DFT results

r2SCAN+rVV10 gives NaC9 (space group Cmmm, #65) a V/N of 10.7 A^3/atom. r2SCAN gives Na5InS4 (space group I-42d, #122) a V/N of 26.7 A^3/atom. r2SCAN gives Ta3Ni4IrPt2 (space group Pmmn) a V/N of 13.9 A^3/atom. r2SCAN predicts that Heusler TmPd2Pb has a V/N of 19.5 A^3/atom. r2SCAN+U predicts that Cr2SnO8 (space group C2/m, #12) has a V/N of 14.3 A^3/atom. r2SCAN gives CaSi3 (space group I4/mmm, #139) a V/N of 18.5 A^3/atom. r2SCAN predicts that MnSiP2 (space group I-42d) has a V/N of 19.6 A^3/atom. r2SCAN predicts that Y3GaGe (space group Cmmm, #65) has a V/N of 24.9 A^3/atom. r2SCAN predicts that CeCoSi (space group P4/nmm, #129) (no spin) has a V/N of 17.8 A^3/atom. r2SCAN gives filled skutterudite BaOs4Sb12 a V/N of 24.4 A^3/atom. PBE gives CuFeSe2 (space group P-42m) a V/N of 20.8 A^3/atom. In the lab, CuFeSe2 (P-42c) shows a volume of 21.12 Å³/atom (diffraction). r2SCAN predicts that ThCoP (space group P63/mmc) has a V/N of 18.0 A^3/atom. r2SCAN+rVV10 predicts that Cs2LuAuBr6 (space group Fm-3m, #225) has a V/N of 33.9 A^3/atom. r2SCAN+U predicts that Na2Ac2V3O10 (space group I4/mmm, #139) has a V/N of 12.3 A^3/atom. r2SCAN predicts that CoTeSe (space group P2/m, #10) has a V/N of 19.9 A^3/atom. HSE06 predicts that Nb(BO3)(TeO3) (space group P3, #143) has a V/N of 13.4 A^3/atom. r2SCAN+rVV10 gives cubic As2O3 a V/N of 16.3 A^3/atom. Experiment gives As2O3 (Fd-3m) a volume of 16.98 Å³/atom (diffraction). PBE predicts that ullmannite-type BiIrSe has a V/N of 21.7 A^3/atom. r2SCAN predicts that Li2Fe(SO4)2 (space group C2, #5) has a V/N of 11.0 A^3/atom. r2SCAN+rVV10 gives CuTiO3 (space group P4/nmm, #129) a V/N of 12.0 A^3/atom. r2SCAN gives LuCuSn (space group F-43m) a V/N of 21.2 A^3/atom. r2SCAN gives Ba5Te3I4 (space group C2/m, #12) a V/N of 52.7 A^3/atom. r2SCAN+rVV10 gives K2Co2O5 (space group C2/m, #12) a V/N of 15.9 A^3/atom. r2SCAN gives CeRu4B4 (space group P42/n) a V/N of 12.4 A^3/atom. r2SCAN gives KNi2P (space group P63/mmc, #194) a V/N of 18.8 A^3/atom. r2SCANh gives thiogallate-type CdAl2S4 a V/N of 22.7 A^3/atom. In experiments on CdAl2S4 (I-4), the volume is 22.82 Å³/atom (diffraction). r2SCAN+rVV10 gives MnGaI (space group P-3m1, #164) a V/N of 24.8 A^3/atom. PBE gives CsCaP (space group P4/nmm) a V/N of 35.3 A^3/atom. PBE gives Heusler Ni2MnAl a V/N of 12.1 A^3/atom. r2SCAN+rVV10 predicts that LiCaAs (space group P-62m) has a V/N of 20.6 A^3/atom. r2SCAN predicts that NbF5 (space group C2/c) has a V/N of 14.1 A^3/atom. Experiment gives NbF5 (C2/m) a volume of 14.72 Å³/atom (diffraction). r2SCAN predicts that Be2(BO3)Br (space group R-3c, #167) has a V/N of 13.4 A^3/atom.